How well do first-principles methods describe GdPdCd (P-62m)?

Volume. Measurements give 21.67 Å³/atom (diffraction). Calculations give 21.29 Å³/atom with PBEsol, 21.97 Å³/atom with r2SCAN, 22.51 Å³/atom with PBE, 22.66 Å³/atom with PET-OMat-S (machine-learned potential) and 22.34 Å³/atom with HSE06.